First-principles data

We ran r2SCAN on triclinic Co$_2$TlO$_3$ [P$\bar{1}$] and found that its largest atomic spin magnetic moment is 2.680 Bohr magnetons.
When cubic Zr$_2$Mn$_6$B [Fm$\bar{3}$m] (uud state) is calculated with AM05, the largest atomic spin magnetic moment is 1.605 Bohr magnetons.
When rhombohedral MnAl$_2$TiO$_6$ [R3] is calculated with LC-ωPBE (remark: not the ground state), the largest atomic spin magnetic moment is 4.313 Bohr magnetons.
When LiY2RuO6 [C2/m] is calculated with PBEsol, the largest atomic spin magnetic moment is 1.924 Bohr magnetons.
When tetragonal CoNi$_7$Si$_2$ [I4/mmm] is calculated with MS0 (remark: not the ground state), the largest atomic spin magnetic moment is 1.914 Bohr magnetons.
When rhombohedral HoTlSe$_2$ [R$\bar{3}$m] is calculated with HISS, the largest atomic spin magnetic moment is 3.995 Bohr magnetons.
We ran revM06 on Ni2SiO4 [Fd-3m] (at 20 GPa) and found that its largest atomic spin magnetic moment is 1.732 Bohr magnetons. When Ni2SiO4 (Pnma) at ambient pressure is measured, the ordered moment is 2.03 μB (for Ni, 2 K, neutron powder diffraction).
We ran LAK on CrSn2O6 [P42/mnm] and found that its largest atomic spin magnetic moment is 2.127 Bohr magnetons.
When FeRhO4 [I41md] is calculated with HSE06, the largest atomic spin magnetic moment is 1.811 Bohr magnetons.
When TiV3Te8 [R-3m] (spins 120° order) is calculated with LDA, the largest atomic spin magnetic moment is 0.000 Bohr magnetons.
When tetragonal Cs$_2$FeBrF$_6$ [I4/mmm] is calculated with PBEsol, the largest atomic spin magnetic moment is 4.047 Bohr magnetons.
We ran LDA on orthorhombic FeWO$_4$Cl [Pmmn] (spin spiral with a rotation angle of 90°) and found that its largest atomic spin magnetic moment is 3.857 Bohr magnetons and its energy relative to the FM-initialized state is -30.10 meV per Fe atom.